Within r2SCAN+D3(BJ), HfTe (P4/nmm) is found to have a cell length a of 3.702 Å and a cell length c of 7.191 Å.
Experiment gives NiRh2Ge (Fm-3m) a saturation moment per atom of 0.1425 μB (4.2 K, magnetization). Within PBEsol, cubic NiRh2Ge (Fm-3m) is found to have a magnetic moment per atom of 0.24 μ_B/atom.
An O atom occupying a S lattice site (O(S)) (next to 1 Mn and 2 Nb) in a sheet of Mn2NbS6 (1 in every 18 substituted) was studied in PBEsol (remark: doubtful: the cells may be in different spin or electronic states, so their differences needn't come from the stated change), where its density of states N(E) averaged over approximately E_F ± 0.4 eV equals 0.355 states/eV per atom and its spin polarisation of the electronic states near the Fermi level equals -42.64 %.
The (110) surface of AgInHfS3 (Cmcm) (3.5 Å film) was studied in MACE-MPA-0 (machine-learned potential), where its surface energy σ equals 0.62 J/m².
Within r2SCAN+D4, a S atom occupying an O lattice site (S(O)) in rhombohedral GaBiO3 (R-3) (1 in every 24 substituted) is found to have a ΔE_sub of 2.25 eV.
Within r2SCAN, a neutral N-on-C antisite (site 2 of 2) in Ti8C3N5 (P-1) (32-atom cell) is found to have a density of states N(E) averaged over approximately E_F ± 0.4 eV of 0.346 states/eV per atom.
SrH2S2 (P-3m1) was studied in HSE06+D3, where its calculated VBM–CBM gap equals 4.71 eV.
Within HSE06, a slab model of the (001) surface of Al5Se8 (around 10 Å in thickness) is found to have a work function of 6.04 eV.
tetragonal Ni4CoMnMg2N2 (I4/mmm) was studied in PBEsol (remark: not the ground state), where its volume equals 10.8 Å3/atom.
Neutral Al on the Fe site (Al(Fe)) in cubic AlFe4W (F-43m) (pure-element reservoirs, 24-atom supercell) was studied in MACE-MPA-0 (machine-learned potential), where its ΔE_f equals -0.33 eV.
Within PBEsol, an orthorhombic Al2Fe3B2(110) slab (Cmmm) (film thickness 11.4 Å) is found to have an average nearest-neighbour interatomic distance of 2.081 Å, a vertical distance between the film's topmost and bottommost nuclei of 10.82 Å and a shortest nearest-neighbor distance of 1.729 Å.
Within PBEsol, a (001) film of Y3Ag8 (about 11 Å thick ({210} on the underlying cubic axes)) is found to have a work function of 4.07 eV.
Within LAK, Pb substituting for Ag in Ag2IrF6 (P-31m) (25% Pb) is found to have a density of states N(E) averaged over approximately E_F ± 0.4 eV of 0.530 states/eV per atom, a spin polarisation of the electronic states near the Fermi level of -47.69 %, a net magnetic moment of the simulation cell (spin only) of 0.976 μ_B and a maximum local spin moment of 0.330 μ_B.
orthorhombic AlIn4P3As2 (Imm2) was studied in TASK, where its calculated widest gap in the density of states around E_F equals 1.722 eV and its calculated energy separation between the highest filled and lowest empty states equals 1.722 eV.
Within r2SCAN, the (010) face of orthorhombic gallium niobate (GaNbO4) (Pnc2) (film thickness 9.3 Å) is found to have a surface energy σ of 1.56 J/m².
Within r2SCAN, VZn5Pt3 (Imm2) is found to have a calculated density of 12.50 g/cm³, an average nearest-neighbour interatomic distance of 2.680 Å, a cell length a of 3.749 Å, a b lattice parameter of 8.413 Å, a cell length c of 8.112 Å and an average distance from Zn to its 12 nearest neighbors of 2.721 Å.